Simulation summary

Task: estimate the r2SCAN result for HgSr$_2$Ra$_2$Si in No. 11.
Answer: shear modulus of elasticity 10 GPa and Young's modulus 26 GPa

Q: What does r2SCAN+rVV10 give for the (101) surface of ZnB2Se4 in I-4 (remark: may be polar)?
A: The surface formation energy is 0.6 J/m2.

Q: What does r2SCAN give for Re$_2$WC$_2$ in No. 194?
A: The formation energy per atom is -0.1 eV per atom.

Q: What does r2SCAN give for CuIr$_4$Ti$_4$Li$_3$Si$_4$ in No. 215?
A: The shear modulus of elasticity is 81 GPa and the Young's modulus is 213 GPa.

Task: estimate the r2SCAN+D4, for the best-conducting or the mean polarisation result for TiSe$_2$ in No. 166.
Answer: interband onset energy (interband ε₂ = 1, best-conducting or average polarisation) 0.41 eV

Task: estimate the r2SCAN result for SnGaAsO$_6$ in No. 149.
Answer: bulk elastic modulus 221 GPa

Q: What does r2SCAN with the coupling to phonons give for In$_4$YO$_6$ in No. 139 (spin-orbit: if heavy)?
A: The Sommerfeld constant from r2SCAN with any spin-orbit coupling correction included is 10.14 mJ/(mol K²).

Q: What does Boltzmann equation in PET-MAD, on a structure that the potential relaxed and DFT didn't give for AlMg$_2$Ca$_2$ON$_3$ in No. 186 (temperature: 300, grain: 20)?
A: The average phonon thermal conductivity at 300 K from Boltzmann transport with an ML potential is 6.47 W/mK, the phonon thermal conductivity in the direction of highest conductivity at 300 K from Boltzmann transport calculations with an ML potential is 7.43 W/mK, the min. principal κ$_L$ (300 K, BTE, MLIP) is 4.54 W/mK, the max-to-min anisotropy ratio of the phonon thermal conductivity at 300 K from BTE calculations with a machine-learned force field is 1.64, the isotropic average of κ$_l$ at 300 K in the absence of isotopic disorder (MLFF-based Boltzmann transport calculation) is 6.56 W/mK and the mode-averaged relative phonon linewidth ⟨Γ/ω⟩ (MLFF + BTE, 300 K) is 4.11 %.

Task: estimate the derived from harmonic phonons (r2SCAN+U, with PBEsol+U's Born charges) result for MnMgO$_2$ in No. 166.
Answer: r2SCAN+U lattice heat capacity per unit volume at 298 K in the harmonic approximation 3.27 MJ/(m³·K)

Q: What does r2SCAN+rVV10 give for the (011) surface of CsNdCuTe3 in Cmcm?
A: The vacuum work function is 5.2 eV.

Task: estimate the r2SCAN result for GaMg$_3$O$_2$ in No. 194.
Answer: mean atomic volume 12 Å3/atom

Task: estimate the strained cells' stresses (r2SCAN+rVV10) result for BiTlBa in No. 156 (temperature: 300, bands: hse06, carriers: holes, doping: 19).
Answer: longitudinal modulus used as AMSET input 51 GPa

Q: What does an independent-particle absorption spectrum (r2SCAN+rVV10, shifted to HSE06's gap) give for Zn4Ga2Te5 in I41/amd?
A: The calculated optical absorption edge minus bandgap is 0.80 eV, the birefringence value (Δn) at λ = 589 nm is 0.011 and the index of refraction n for 589 nm light is 3.34.

Q: What does r2SCAN give for BaAgSb in P63/mmc?
A: The calculated bandgap is 0.3 eV.

Q: What does r2SCAN give for AgMg$_4$Ba in No. 51?
A: The shear modulus of elasticity is 14 GPa and the Young's modulus is 37 GPa.

In experiments on AgAlSe2 (I-42d), the volume is 23.83 Å³/atom (diffraction).
Q: What does r2SCAN+rVV10 give for AgAlSe2 in P212121?
A: The mean atomic volume is 24 Å3/atom.

Q: What does r2SCAN give for an OsRuReB$_6$(001) slab in No. 31?
A: The surface formation energy is 2.8 J/m2.

Experiment gives TiCaO3 (Pnma) a density of 4044 kg/m³, or 4.044 g/cm³ (orthorhombic perovskite).
Q: What does r2SCAN give for orthorhombic TiCaO$_3$ in No. 62?
A: The mass per unit volume is 4.06 g cm⁻³, the signed distance to the hull of all other phases (positive above) is -32 meV/atom and the crystal binding energy relative to isolated atoms is 6.50 eV per atom.

Q: What does PBEsol, with independent particles give for GaHfIr$_2$ in No. 139 (gap: HSE06)?
A: The thickness for OD 3 at 193 nm is 38 nm, the refractive index n of the film at 193 nm is 1.93 and the film k at 193 nm is 2.74.

Task: estimate the r2SCAN result for Ta$_6$O in No. 12.
Answer: formation energy per atom -0.6 eV per atom

Q: What does r2SCAN+rVV10 give for Y$_3$Se$_4$ in No. 221?
A: The transport spin polarisation P$_t$ (negative for minority spin) is 0.00 %, the root-mean-square band velocity at E$_F$ is 8.11 10⁵ m/s, the ħω_p (minimum over directions) is 3.73 eV, the resistivity–mean free path product is 28.8 10⁻¹⁶ Ω m², the ρλ along the best axis is 28.8 10⁻¹⁶ Ω m² and the product of bulk resistivity and mean free path along the least favourable axis is 28.8 10⁻¹⁶ Ω m².

Q: What does r2SCAN give for Pt$_3$Li$_2$Ge in No. 164?
A: The formation energy per atom is -0.6 eV per atom.

Task: estimate the r2SCAN+rVV10 result for a PbGeTe$_2$(21$\bar{3}$4) slab in No. 160.
Answer: surface formation energy 0.4 J/m2

Q: What does r2SCAN give for CsGe$_8$H in No. 10?
A: The net spin moment is 0.0 Bohr magnetons per atom.

Task: estimate the r2SCAN's bands fitted to HSE06's (with spin-orbit coupling) result for WScB$_4$ in No. 65 (temperature: 600, bands: hse06, doping: 20).
Answer: band gap (+) or band overlap (−) of the band structure used, in HSE06 with SOC -0.23 eV

Q: What does r2SCAN give for FeW$_4$B$_4$ in No. 38?
A: The bulk elastic modulus is 342 GPa.

Task: estimate the the Boltzmann equation for a metal (on r2SCAN's electron-phonon coupling, with PBEsol's spin-orbit correction) result for moncheite (PtTe$_2$) (spin-orbit: if heavy).
Answer: intrinsic (phonon-limited) resistivity ρ$_e$-ph at T = 300 K (r²SCAN plus SOC correction, if any) 38.22 uOhm cm, electron-phonon resistivity at 300 K along the direction of highest conductivity 38.10 uOhm cm, resistivity anisotropy ρ$_{max}$/ρ$_{min}$ 1.00, electron mean free path λ at 300 K (r2SCAN, with any SOC correction) 7.5 nm, electron transport relaxation time τ$_{tr}$ at 300 K (Drude model, r2SCAN, incl. any SOC correction) 11.2 fs and electrical resistivity of a square nanowire 8 nm wide at 300 K (r2SCAN, with any SOC correction) 67.3 uOhm cm

Task: estimate the Boltzmann equation in r2SCAN+rVV10 result for Bi$_2$AsS$_2$ in No. 12.
Answer: Wigner coherence term as a fraction of the total lattice thermal conductivity at 300 K (r2SCAN, Boltzmann transport) 6.00 %, r2SCAN Boltzmann-transport lattice thermal conductivity anisotropy (highest/lowest direction) at 300 K 2.94, lowest directional κ$_L$ at 300 K (r2SCAN+vdW) 1.18 W/mK, mean phonon Γ/ω (r2SCAN+vdW, 300 K) 3.1 % and mean κ$_{lat}$ at T = 300 K obtained by solving the phonon Boltzmann equation with r2SCAN force constants 2.00 W/mK

Task: estimate the r2SCAN result for Zn$_7$Ba$_3$O$_{10}$ in No. 47.
Answer: ε$_s$ 28

Task: estimate the r2SCAN+U result for Au$_6$Pt$_3$Co$_7$Mg$_3$Ag$_7$O$_{26}$ in No. 146.
Answer: calculated smallest valence-to-conduction band separation at the same k-point 1.31 eV and calculated band gap with SOC 1.17 eV

Q: What does r2SCAN give for GaZnLiO$_3$ in No. 36?
A: The conduction-band effective mass is 0.34 mₑ.

Task: estimate the r2SCAN result for stibiocolumbite (NbSbO$_4$).
Answer: net spin moment 0.0 Bohr magnetons per atom